DFT results

- Ti2SiGe (C2/m), (100) surface, 4.4 Å film: DFT-PBE density of states N(E) averaged over approximately EF ± 0.2 eV 0.532 states/eV per atom
- PtCoSi4 (R-3m), (11-20) surface, 3.9 Å film: MACE-MPA-0 (machine-learned potential) E_surf 1.35 J m-2
- Si2GeN4 (No. 11), C_N (site 2 of 4), 1 in every 16 substituted: DFT-r2SCAN (remark: doubtful: it includes the strain energy of another functional's geometry) substitutional energy 3.15 eV
- ScTaPd2Sn2 (R3m), (11-20) surface, 8.9 Å film: DFT-PBE E_surf 1.57 J m-2
- NiTiSi2 (No. 31), (100) slab, slab thickness = 3.8 Å: DFT-PBE mean NN distance 2.380 Å, extent of the slab's atomic coordinates along the surface normal 2.289 Å, smallest interatomic separation 2.292 Å
- 3R-WS2 (No. 160): DFT (LDA) electron effective mass 0.49 m_0
- GaInS2 (No. 160), 2D slab, 1 monolayer: r2SCAN+D3(BJ) electron effective mass 0.23 m_0
- SiSn (No. 38), (010) slab, hydrogen-terminated film, 15.0 Å thick: DFT-PBE film thickness t between the outermost non-hydrogen atom centers 13.01 Å, minimum pair distance r_min (H atoms omitted) 2.367 Å
- BAs, C substituting for As in a sheet, 1 in 16: DFT-PBE (remark: doubtful: it includes the strain energy of another functional's geometry) substitutional energy 0.43 eV
- Al5N2P2As (R3m), (11-20) surface, 7.1 Å film: DFT-PBEsol E_surf 0.43 J m-2
- Pb2Si2GeC3 (Fmm2): MACE-MPA-0 (machine-learned potential) B0 110 GPa
- In3NPAs (No. 156), (11-20) slab, slab thickness = 8.0 Å: DFT-PBEsol ionisation energy 5.15 eV
- alpha-CaF2: DFT (LDA) average volume per atom 12.7 Å^3/atom; vs experiment: volume = 13.59 Å³/atom (diffraction)
- C54 TiSi2 (No. 70), (001) slab, slab thickness = 6.4 Å: DFT-PBEsol workfunction 3.85 eV; vs experiment: TiSi2 (Fddd): work function = 4.53 eV (photoemission in ultrahigh vacuum)
- ScNaSTe (No. 160): DFT (LDA) electron effective mass 0.59 m_0
- CoTiZrSi2 (No. 119): DFT-PBE total magnetic moment per atom 0.24 Bohr magnetons per atom
- NiCoFe (No. 10), (001) slab, slab thickness = 6.1 Å: DFT-PBE workfunction 4.96 eV
- BiSb3S2Te4 (No. 8), In_Sb (site 3 of 3), 1 in every 9 substituted: PBE+D3(BJ) cell length a 7.222 Å, unit-cell parameter b 4.171 Å, cell parameter along the c axis 19.37 Å, average bond length at the dopant site (3 nearest neighbors) 2.625 Å, relative change in volume per atom -0.447 %
- WTeS (No. 12), 2D slab, 2L: DFT-HSE06 calculated smallest direct gap 1.582 eV
- Zn2Hg4Se2STe3 (No. 6): DFT-PBEsol energy of mixing ΔE_mix (reference states: Hg4Zn2Se3Te3 and Hg4Zn2S3Te3, both in space group Pm) -0.253 meV atom⁻¹
- GeTiO3 (R-3): DFT-PBEsol calculated density 3.995 g/cm^3, mean NN distance 1.916 Å, cell length a 4.980 Å, cell parameter along the c axis 19.57 Å, mean nearest-neighbour (NN) distance of germanium for a coordination number of 6 2.690 Å
- CsKCl2 (P21/m), neutral Cl vacancy (7-fold site), 32-atom cell, from the pure elements: DFT-PBEsol formation enthalpy 4.24 eV
- HgCdSe2 (No. 156), (11-20) slab, slab thickness = 4.4 Å: DFT-HSE06 ionisation energy 6.27 eV
- B2AsSb (P-4m2): DFT (LDA) calculated bandgap energy 0.78 eV
- VO2 (No. 62): WC total magnetic moment per atom 0.33 Bohr magnetons per atom
- AgYMg (No. 157), Au_Ag (9-fold site), 1 in every 9 substituted: DFT-PBEsol density of states N(E) averaged over approximately EF ± 0.4 eV 0.836 states/eV per atom
- Mg2CdZnO4 (R-3m): SevenNet-0 (machine-learned potential) Hill-averaged shear modulus GH 58.26 GPa, E_VRH 155.2 GPa, C11 245.1 GPa, C12 114.8 GPa, C13 100.0 GPa, C33 263.2 GPa
- AgAu5 (No. 12), (110) slab, slab thickness = 10.9 Å: DFT-PBE (remark: doubtful: it includes the strain energy of another functional's geometry) E_surf 0.99 J m-2
- Al3NiCoRu (No. 156), Pd_Ru, x_Pd = 25%: DFT (LDA) density of states N(E) averaged over approximately EF ± 0.4 eV 0.489 states/eV per atom
- ZnSn2O3 (No. 12): DFT-PBEsol formation energy per atom -1.29 eV atom⁻¹
- Cr2FeAuTe6 (No. 146): DFT-HSE06 maximum site-projected spin moment 3.599 μB
- Al2CS (No. 160): PW91 electron effective mass 0.33 m_0